Formula & Symmetry & System & Functional & Remark & Calculated direct gap E_g,dir [eV] & measured \\
\hline
InGaTe2 & P63mc & - & PBE+D4 & - & 0.148 & - \\
Ba2AlNbO6 & Fm-3m & - & HSE & - & 4.495 & - \\
YSc4N5 & Immm & - & LAK & - & 1.111 & - \\
glaserite-type K3NaSe2O8 & P-3m1 & - & HSE06@PBE & - & 5.974 & - \\
Cd2Ta2O7 (cadmium pyrotantalate) & Fd-3m & -3% biaxial strain parallel to (001) & HSE06@PBE & - & 4.081 & - \\
Lu4ScGaAl2O12 & R3 & +2.4% uniaxial strain along [1-100] & BLYP & - & 4.013 & - \\
ZrPCl & P3m1 & - & GW (G0W0 from PBE) & - & 2.531 & - \\
ZnTe (zinc telluride) & P6_422 & - & GGA-PBE & - & 0.321 & ZnTe (F-43m): band gap = 2.39 eV (2 K) \\
Bi2S3 (bismuth(III) sulfide) & R-3m & biaxially strained by +1.5% in the (0001) plane, cell otherwise fixed & GW (G0W0 from PBE) & - & 1.109 & Bi2S3 (Pnma): smallest direct gap = 1.7 eV (electrodeposited film) \\
M-type LuTaO4 & C2/c & - & HSE06@PBE & - & 6.171 & - \\
Hf2S2SeTe & - & sheet & GGA-PBE & doubtful: the gap is so narrow that the bands may be crossed or inverted & 0.193 & - \\
beta-Pb3P2O8 & - & - & GGA-PBE & - & 3.551 & - \\
In4Se3S & R3m & -0.8% biaxial strain parallel to (0001) & HSE & - & 0.915 & - \\
As2S3 (arsenic(III) sulfide) & C2/m & constrained to the As2Se3 lattice & optB88-vdW & - & 0.843 & unstrained As2S3 (phase not stated): smallest direct gap = 2.8 eV (single crystal, absorption) \\
wurtzite aluminum nitride & P6_3mc & - & GGA-PBE & - & 4.061 & band gap = 6.2 eV (wurtzite, 298 K) \\
Ga4TeSe3 & P3m1 & +1.2% uniaxial strain along [11-20] & PBE0@PBE & - & 1.730 & - \\